Calculated properties

Calculations on cubic cadmium peroxide with HSEsol yield a formation energy from the elements of -0.57 eV/atom.
Calculations on 1T-niobium ditelluride [P-3m1] with vdW-DF-cx yield a volume per atom of 25.7 A^3/atom. In experiments on NbTe2 (C2/m), the volume is 26.20 Å³/atom (diffraction).
Calculations on Au4Ba3Sn4 (114) [Immm] with GGA-PBEsol yield a workfunction of 3.51 eV.
With G0W0 from r²SCAN, with spin-orbit coupling where it matters, at 300 K, we obtain for BiCa3I3 [Pm-3m] a valence-band density of states mass from G₀W₀ of 0.58 m₀.
With phonons at Γ and the response to a field (r²SCAN), we obtain for Cu2O4W [P-1] a static dielectric constant used in AMSET of 11.7 and an effective polar-optical-phonon (POP) energy of 35 meV.
Calculations on In4Rh2Zr5 [Pbam] with r²SCAN yield a formation energy from the elements of -0.65 eV/atom.
With r²SCAN, we obtain for wurtzite-stannite Cu2GeMnS4 a magnetic moment of 0.00 μB/atom.
Calculations on Bi12O20Os [I23] with r²SCAN, without spin-orbit coupling, over all directions yield an average electron effective mass of 1.14 m₀.
Calculations on Ca2FeN2 [C2/m] with r²SCAN (remark: without scattering by spins) yield a r2SCAN phonon thermal conductivity in the a direction at 300 K from Boltzmann transport theory of 9.70 W m⁻¹ K⁻¹, a κL along b at 300 K (r2SCAN, phonon BTE) of 10.04 W m⁻¹ K⁻¹, a c-axis phonon thermal conductivity κph at T = 300 K (Boltzmann transport equation, r²SCAN meta-GGA) of 7.76 W m⁻¹ K⁻¹, a lattice contribution to the thermal conductivity at 300 K (directional average, single isotope per element, r2SCAN + BTE) of 9.95 W m⁻¹ K⁻¹ and a r2SCAN-BTE phonon thermal conductivity at 300 K, maximised over all directions of 12.01 W m⁻¹ K⁻¹.
Calculations on beta-bismuth ferrite with r²SCAN+U yield a magnetic moment of 0.00 μB/atom. Experiment gives BiFeO3 (perovskite) a saturation moment per atom of 0.01 μB (in a saturating field, 5 K, weak ferromagnetism of canted antiferromagnet, epitaxial film, SQUID magnetometry).
Calculations on HgMg2Te3 [Cc] with r²SCAN with independent particles and G0W0's gap, at 589 nm yield a birefringence at 589 nm (if below the direct band gap) of 0.053 and a refractive index n at 589 nm (below the direct band gap) of 2.71.
With r²SCAN, we obtain for HoRuSi2 [P21/m] a volume per atom of 17.4 A^3/atom.
Calculations on AlOY3 [Pm-3m] with r²SCAN, harmonic yield a min ω_opt(Γ) (r2SCAN, < 0 if imaginary) of 152 cm⁻¹, a r2SCAN maximum zone-center phonon frequency without the nonanalytic correction of 417 cm⁻¹, a r2SCAN frequency of the softest cell-doubling mode (imaginary shown as negative) of 34 cm⁻¹, a r²SCAN minimum phonon frequency (negative if imaginary, otherwise set to 0) of 0 cm⁻¹, a highest frequency in the r²SCAN phonon dispersion of 417 cm⁻¹ and an average phonon frequency (r2SCAN) of 199 cm⁻¹.
With Boltzmann transport with scattering in proportion to the density of states (r²SCAN's bands fitted to HSE06's, with spin-orbit coupling), we obtain for CdCu2GeSe2Te2 [Fmm2] (temperature: 600, bands: hse06) a thermoelectric power of the undoped compound at 600 K, with relaxation time inversely proportional to the density of states of -367 μV K⁻¹.
With GGA-PBEsol, we obtain for TiV2O7 [Pa-3] a computed band gap of 2.05 eV.
With G0W0 from r²SCAN, we obtain for silicon monotelluride [Cmc21] an electron complexity factor (G0W0) of 3.4, an electron effective mass m* from single-shot GW along the axis of smallest mass of 0.17 m₀, a largest principal electron effective mass (G₀W₀) of 0.43 m₀, an assured electron complexity factor (G0W0) of 3.4 and an assured electron density-of-states effective mass (G0W0) of 0.62 m₀.